Computed values

When MnCo2B4 (space group Immm) is calculated with MACE-MPA-0 (machine-learned potential), the atomic volume is 7.4 Å³/atom. When Ta2IrO6 (space group P-3m1) is calculated with DFT (LDA), the atomic volume is 10.0 Å³/atom. We ran SOGGA11-X on CsLiOsO4 (space group I-4) and found that its atomic volume is 21.2 Å³/atom. When C10H10Cl2CdN6O2 (space group P-1) (at 1 GPa) is calculated with rVV10, the atomic volume is 10.3 Å³/atom. We ran DFT-PBEsol on Heusler MnCo2Ge (+1.6% biaxial strain in the (001) plane) and found that its atomic volume is 11.4 Å³/atom. When CsCuF6 (space group R-3) is calculated with DFT-PBEsol, the atomic volume is 16.3 Å³/atom. When SnGeSi7C3 (space group Cm) (-4.5% biaxial strain in the (001) plane) is calculated with PET-OMat-S (machine-learned potential), the atomic volume is 15.1 Å³/atom. When rhombohedral LaAlO3 (space group R-3c) (+1% biaxial strain in the (10-10) plane) is calculated with DFT-HSE06, the atomic volume is 10.9 Å³/atom. In experiments on unstrained LaAlO3 (R-3c), the volume is 11.05 Å³/atom (diffraction).